| Crystal | Symmetry | System | Method | Remark | Result | observed |
|---|---|---|---|---|---|---|
| B1 CsCl | - | - | DFT-PBEsol | - | lattice constant a 6.888 Å; density 3.422 g/cm³; mean distance to the nearest neighbour 3.444 Å; shortest distance between two atoms 3.444 Å | a = 7.1 Å (rock-salt, high-temperature phase, above 445 C), density = 3.23 g/cm³ (halite type, high-temperature phase) |
| Cs5RbCl6 | P-3m1 | (10-10) surface, 8.4 Å film | DFT-PBEsol | - | surface energy 0.26 J/m2 | - |
| ordered Cd$_{0.5}$Zn$_{0.5}$O | #156 | (11$\bar{2}$0) facet, thickness t = 8.4 Å | DFT (LDA) | doubtful: it includes the strain energy of another functional's geometry | surface energy 1.08 J/m2 | - |
| Li-Cd-Pb compound Li$_2$CdPb | #225 | In replacing Cd, 1 out of 8 | PBE+D3(BJ) | doubtful: it includes the strain energy of another functional's geometry | substitution energy -0.14 eV | - |
| SbTaSe$_4$ | - | atomically thin sheet | DFT-PBEsol | - | theoretical band gap 0.00 eV | - |
| CuTlSe2 | I-42d | (110) surface, 4.1 Å film | revPBE | doubtful: it includes the strain energy of another functional's geometry | surface energy 0.11 J/m2 | - |
| zinc-blende SiC | - | - | Tersoff (force field) | - | highest zone-centre vibration of the computed cell 989.7 cm⁻¹; energy of mixing from C and Si in the Fd-3m structure -164.6 meV/atom | - |
| Al$_3$GaTe$_2$SeS | - | atomically thin sheet | PBE+D3 | - | ionization potential 5.54 eV | - |
| YScSiO5 | C2 | Cl substituting for O (site 3 of 10), 1 in 20 | DFT (LDA) | doubtful: it includes the strain energy of another functional's geometry | substitution energy 5.89 eV | - |
| H2NiO2 | P-3m1 | - | DFT-HSE06 | - | largest spin moment on one atom 1.732 μB | ordered moment = 2 μB (beta, brucite type, powder, for Ni, neutron diffraction) |
| TaNbAsP | #44 | (100) facet, thickness t = 6.7 Å | DFT-PBE | - | work function 4.82 eV | - |
| lithium cobalt fluoride (LiCoF$_4$) | #14 | (010) facet, thickness t = 7.2 Å | DFT-HSE06 | not the ground state | electron affinity 6.62 eV | - |
| TiSn$_2$SiO$_8$ | #12 | - | DFT-HSE06 | - | theoretical band gap 3.38 eV | - |
| ordered Ge$_{0.75}$Si$_{0.25}$O$_2$ | #65 | - | SCAN | - | theoretical widest gap near the Fermi level 2.997 eV; theoretical gap between filled and empty levels 2.997 eV | - |
| ordered Mg$_{0.8}$Zn$_{0.2}$O | #166 | neutral Zn vacancy, supercell size: 40 atoms | DFT-PBE | - | mean outward shift of the defect site's first shell of neighbours 0.081 Å; largest shift of a host atom 0.095 Å | - |
| AgAl | P-6m2 | - | DFT-PBEsol | - | density of states within about 0.2 eV of the Fermi level 0.240 states/eV per atom; mean Fermi velocity 9.819 10⁵ m/s | - |
| Mo3WSe12 | P4 | - | PBE+D3(BJ) | - | volume 27.3 Å³/atom | - |
| ZrVSi4 | F222 | - | DFT-PBEsol | - | volume 14.4 Å³/atom | - |
| TiNbCN | #160 | (11$\bar{2}$0) facet, thickness t = 6.1 Å | DFT-PBEsol | - | work function 3.84 eV | - |
| HfSTe | #156 | P replacing S, 1 out of 9 | r²SCAN+D3(BJ) | - | substitution energy 1.83 eV | - |
| fluorite-type Al$_2$Cu | #225 | Co replacing Cu, doped with 12.5% cobalt | DFT-PBE | - | lattice constant a 5.776 Å; mean distance from the doped site to its 8 nearest neighbours 2.422 Å; change in volume per atom -0.547 % | - |
| scandium zinc aluminum oxide (ScZnAlO$_4$) | #160 | Si replacing Al, 1 out of 4 | DFT-r2SCAN | - | substitution energy 3.66 eV | - |
| SnSb$_2$Te$_4$ | - | Bi replacing Sb in a sheet, 1 out of 8 | WC | - | electron affinity 4.39 eV | - |
| beta-TaNO | - | (001) facet, thickness t = 5.1 Å | DFT-PBE | - | surface energy 1.32 J/m2 | - |
| AlB2-type LuB$_2$ | - | (11$\bar{2}$0) facet, thickness t = 6.4 Å | rev-vdW-DF2 | doubtful: it includes the strain energy of another functional's geometry | surface energy 2.80 J/m2 | - |
| Ni-Mg-Sn compound Ni$_2$MgSn | #225 | - | DFT-PBE | doubtful: it includes the strain energy of another functional's geometry | formation energy -0.19 eV/atom | - |
| t-HfO$_2$ | - | (100) facet, thickness t = 7.2 Å | HSE06@PBE | - | ionization potential 7.13 eV | - |
| barium strontium titanium oxide (Ba$_2$SrTi$_3$O$_9$) | #99 | neutral Ba vacancy (site 2 of 2), vs. pure elements, 30 atoms/cell | DFT-PBEsol | - | formation energy 8.85 eV | - |
| In3Al2As5 | Cm | Te substituting for As (site 2 of 5), 1 in 15 | DFT-r2SCAN | - | lattice constant a 14.02 Å; lattice constant b 4.208 Å; lattice constant c 10.41 Å; mean distance from the doped site to its 4 nearest neighbours 2.838 Å; change in volume per atom 2.726 % | - |
| lutetium silicide (LuSi$_2$) | #191 | (11$\bar{2}$0) facet, thickness t = 10.2 Å | DFT-PBE | - | surface energy 0.57 J/m2 | - |
| tin fluoride (SnF$_2$) | #92 | (001) facet, thickness t = 6.3 Å | DFT-PBEsol | - | ionization potential 5.53 eV | - |
| HfTiNbN3 | Imm2 | (010) surface, 4.4 Å film | DFT-PBE | - | work function 2.76 eV | - |